| Compound | Space group | Method | Unit cell dimension a [Å] | Unit-cell parameter b [Å] | c-axis lattice parameter [Å] | expt. |
|---|---|---|---|---|---|---|
| CsGdHgSe3 | Cmcm | BEEF-vdW | 4.388 | 16.449 | 11.358 | a = 4.276, b = 15.877, c = 11.114 Å (153 K, diffraction, on the paper's own axes) |